Computed values

monoclinic WTeSe [Pm], 2D form, layer count 3; PBE+D3(BJ); calculated band gap: 0.00 eV
gray tin (Sn), (110)-oriented surface, 6.9 Å thick hydrogen-passivated film; PBEsol; excess energy per unit surface area vs. the bulk and free H2 molecules: 0.468 J/m^2
monoclinic GaAl2As2P [Cm], (010)-oriented surface, 4.0 Å slab; AM05; calculated band gap: 1.92 eV
cristobalite-type AlPO4 [I-4]; PBE; mean atomic volume: 16.0 Å3/atom; vs experiment: AlPO4 (P3221): volume 12.88 Å³/atom (298 K, diffraction)